{"formula": "MgO", "sg": "F-43m", "xc": "DFT (PBE)", "volume [Å³/atom]": 12.3, "experiment": "MgO (Fm-3m): volume 9.34 Å³/atom (diffraction)"}
{"formula": "SnSi3", "sg": "Pm", "xc": "DFT (LDA)", "volume [Å³/atom]": 22.5}
{"formula": "orthorhombic ordered In0.5Ga0.5Se", "sg": "I222", "xc": "DFT (PBE)", "volume [Å³/atom]": 26.6}
{"formula": "trigonal MoSiC2", "sg": "P3m1", "case": "at a pressure of 16 GPa", "xc": "DFT (PBEsol)", "volume [Å³/atom]": 10.7}
{"formula": "monoclinic ordered Hf0.5Zr0.5O2", "sg": "Pc", "case": "+0.5% axial strain in the [100] direction", "xc": "DFT (PBE)", "volume [Å³/atom]": 11.9}
{"formula": "trigonal ordered Mg0.25Zn0.75Se", "sg": "P3m1", "case": "+3% (0001) biaxial strain", "xc": "PBEsol+D3(BJ)", "volume [Å³/atom]": 24.0}
{"formula": "trigonal Ru5Rh", "sg": "P-3m1", "case": "-1.2% (0001) biaxial strain", "xc": "AM05", "volume [Å³/atom]": 13.2}
{"formula": "orthorhombic Ba3ZrTi2O9", "sg": "Amm2", "case": "+2% (100) biaxial strain", "xc": "rigid-ion Morse (force field)", "remark": "doubtful", "volume [Å³/atom]": 13.9}